Calculated properties

[r2SCAN] CuCd (Pm-3m): electronic DOS in a window of about ±0.2 eV centered on the Fermi energy = 0.248 states/eV per atom, Fermi velocity averaged over the Fermi surface = 14.54 10⁵ m/s
[PBE+D4] Ag2NaPS4 (I-42m): mean atomic volume = 21.9 Å^3/atom
[rigid-ion Morse (force field)] Ca3ZnO4 (Imm2) (remark: doubtful: it relaxed to a cell whose proportions differ from the given one's by over 8%; without LO-TO splitting): highest Γ-point phonon frequency = 601 cm^-1
[PBEsol] cubic PZO (Pm-3m): G_Hill = 85.38 GPa, VRH-averaged elastic modulus E = 219.9 GPa, elastic constant C11 = 329.4 GPa, elastic constant C12 = 94.62 GPa, elastic constant C44 = 68.85 GPa; vs measured: C11 212.3 GPa (cubic perovskite, single crystal, paraelectric phase, about 151 K above the antiferroelectric transition, Brillouin light scattering), C44 62.6 GPa (cubic perovskite, single crystal, paraelectric phase, close to the antiferroelectric transition temperature, Brillouin light scattering)
[WC] rock-salt gallium nitride (Fm-3m): G_Hill = 152.1 GPa, VRH-averaged elastic modulus E = 373.6 GPa, elastic constant C11 = 351.8 GPa, elastic constant C12 = 167.4 GPa, elastic constant C44 = 212.8 GPa; vs measured: GaN (P63mc): Young's modulus 290 GPa; GaN (wurtzite, P63mc): shear modulus 121 GPa (single crystal, indentation)
[PBE+U] AuBaGdSi3 (Fddd): calculated Eg sampled on the k-grid (possibly larger than the full-zone gap, set to 0 when less than 0.1 eV) = 0.00 eV
[PBEsol] MgO2Zn (R-3m), -2% axial strain in the [1-100] direction: mean atomic volume = 9.5 Å^3/atom
[HSE06] VSe2, sheet (remark: doubtful: the run may have ended in a false, metastable or unconverged electronic or spin state): maximum spin magnetic moment on a single atom = 1.540 μ_B
[RPBE] Co4Fe5Ni (P4/mmm): magnetic moment per atom = 2.15 μB/atom; vs measured: Co4Fe5Ni (alloy, Im-3m): saturation moment per atom 2.126 μB (300 K, VSM saturation at room temperature)
[SevenNet-l3i5 (machine-learned potential)] Ba3O9PbSnZr (Amm2): bulk modulus B = 130 GPa
[PBE] AlInO3 (C2/m), at 2 GPa: unit-cell parameter a = 12.94 Å, unit cell dimension b = 3.186 Å, c lattice constant = 5.956 Å, density ρ = 5.233 g/cm3, average distance from each atom to its closest neighbor = 1.849 Å, shortest Al–neighbor distance in the first coordination shell = 1.761 Å
[PBEsol] lithium scandate (LiScO2) (P41212): wavenumber of the lowest-lying optical phonon at the Brillouin zone centre (negative if imaginary) = 81.04 cm^-1, mean clamped-ion dielectric constant = 3.466, mean long-wavelength refractive index = 1.862, birefringence Δn (ne − no) = -0.067